{"formula": "CrGeF6", "sg": "R-3, no. 148", "xc": "HSE06 hybrid DFT", "calculated energy band gap [eV]": 1.52}
{"formula": "Sr2Cd2SiGe", "sg": "P4mm, no. 99", "xc": "r2SCAN meta-GGA", "density [g/cm^3]": 5.320, "average nearest-neighbor distance ⟨dNN⟩ [Å]": 2.995, "unit-cell parameter a [Å]": 4.547, "unit-cell edge length c [Å]": 7.560, "mean distance d_avg of the 4 nearest atoms from the Cd site [Å]": 2.852}
{"formula": "HfZr2N4", "sg": "Cm, no. 8", "xc": "r2SCAN meta-GGA", "mean Hf–neighbor distance (6 nearest neighbors) [Å]": 2.214, "mean Zr–neighbor distance (6 nearest neighbors) [Å]": 2.231}
{"formula": "ErAuCu4", "sg": "F-43m, no. 216", "case": "+2.4% biaxial strain in the (001) plane, other dimensions held", "xc": "DFT (PBEsol)", "net spin moment [μB per atom]": 0.41}
{"formula": "MgAl2HfO6", "sg": "R3, no. 146", "xc": "DFT (PBEsol)", "volume [Å³/atom]": 9.7}
{"formula": "anti-CdI2-type Ti2O", "sg": "P-3m1, no. 164", "xc": "PET-OMAD-S (machine-learned potential)", "GH [GPa]": 102.7, "Young's modulus E in the Hill approximation [GPa]": 258.8, "second-order elastic constant C11 [GPa]": 330.0, "second-order elastic constant C12 [GPa]": 72.07, "second-order elastic constant C13 [GPa]": 124.8, "second-order elastic constant C33 [GPa]": 315.6}
{"formula": "α-WP2", "case": "-3% biaxial strain in the (100) plane", "measured": "WP2 (alpha, monoclinic OsGe2-type, C2/m): a = 8.49, b = 3.162, c = 7.456 Å (single crystal, single-crystal X-ray diffraction, on the paper's own axes); unstrained WP2 (α, C2/m): density = 9.3 g/cm³", "xc": "r2SCAN meta-GGA", "unit-cell parameter a [Å]": 8.532, "length of lattice vector b [Å]": 3.094, "unit-cell edge length c [Å]": 7.251, "density [g/cm^3]": 9.657, "average nearest-neighbor distance ⟨dNN⟩ [Å]": 2.367, "minimum distance from P to its nearest neighbors [Å]": 2.185}
{"formula": "CaZn3W4O16", "sg": "P2, no. 3", "xc": "PET-OMAD-S+D3(BJ) (machine-learned potential)", "lowest optical phonon frequency at Γ (imaginary shown as negative) [cm-1]": 63.30}